{"compound": "AlSi6P", "space_group": "R3m", "method": "r²SCAN", "average volume per atom [Å³/atom]": 20.4}
{"compound": "rock-salt YP", "space_group": "Fm-3m", "method": "r²SCAN", "average volume per atom [Å³/atom]": 22.9, "measured": "volume = 22.69 Å³/atom (diffraction)"}